First-principles data

r2SCAN predicts that ZrS₂ (zirconium sulfide) (space group Fd3̄m) has a shear modulus G of 29.8 GPa, a Young's modulus of 73.0 GPa, a Poisson ratio (ν) of 0.22, a density of 3.60 g/cm³, a bulk modulus (K) of 43.8 GPa and a universal anisotropy index A^U of 0.42. Measurements on ZrS2 (P-3m1) find a bulk modulus of 32.7 GPa (powder, synchrotron XRD without pressure medium). Measurements on ZrS2 (phase not stated) find a density of 3.87 g/cm³ (hexagonal).

r²SCAN+U predicts that CsMo₂O₂(PO₄)(P₂O₇) (space group P2/c) has a shear modulus G of 17.9 GPa, a Young's modulus of 43.6 GPa, a Poisson ratio (ν) of 0.22, a density of 3.61 g/cm³, a bulk modulus (K) of 16.0 GPa and a universal anisotropy index A^U of 8.4.

r²SCAN+rVV10 predicts that antifluorite K₂IrBr₆ has a shear modulus G of 6.8 GPa, a Young's modulus of 18.5 GPa, a Poisson ratio (ν) of 0.35, a density of 4.74 g/cm³, a bulk modulus (K) of 21.1 GPa and a universal anisotropy index A^U of 4.4.

r2SCAN predicts that Ti5Sn3Si (space group P63/mcm) has a shear modulus G of 83.8 GPa, a Young's modulus of 204 GPa, a Poisson ratio (ν) of 0.22, a density of 6.45 g/cm³, a bulk modulus (K) of 121 GPa and a universal anisotropy index A^U of 0.02.

r2SCAN gives LaCoGa (space group P21/c) a shear modulus G of 29.6 GPa, a Young's modulus of 77.9 GPa, a Poisson ratio (ν) of 0.32, a density of 7.16 g/cm³, a bulk modulus (K) of 70.2 GPa and a universal anisotropy index A^U of 0.68.

r2SCAN predicts that Ti₃Co₄Ge₂Si₂ (space group Immm) has a shear modulus G of 104 GPa, a Young's modulus of 260 GPa, a Poisson ratio (ν) of 0.25, a density of 6.70 g/cm³, a bulk modulus (K) of 173 GPa and a universal anisotropy index A^U of 0.13.

r2SCAN gives Bi₄MgO₈ (bismuth magnesium oxide) (space group P1) a shear modulus G of 29.5 GPa, a Young's modulus of 77.5 GPa, a Poisson ratio (ν) of 0.31, a density of 8.10 g/cm³, a bulk modulus (K) of 61.2 GPa and a universal anisotropy index A^U of 4.1.

r2SCAN predicts that Ti4CrIn3 (space group P4/mmm) has a shear modulus G of 54.0 GPa, a Young's modulus of 139 GPa, a Poisson ratio (ν) of 0.29, a density of 6.87 g/cm³, a bulk modulus (K) of 109 GPa and a universal anisotropy index A^U of 1.4.